Calculated properties

Crystal, Symmetry, experiment, Method, Mean atomic volume [Å3/atom]
orthorhombic MgGeN2, Pna21, -, PBE, 12.1
cubic SrZrO3, Pm-3m, SrZrO3 (Pnma): volume = 13.79 Å³/atom (diffraction), PBEsol, 14.1
Al5 Cu2 Rh5 Ti2, "P4mm, tetragonal", -, SevenNet-0 (machine-learned potential), 13.8
Al2 Cl1 F5, "I4/mmm, tetragonal", -, SevenNet-l3i5 (machine-learned potential), 13.6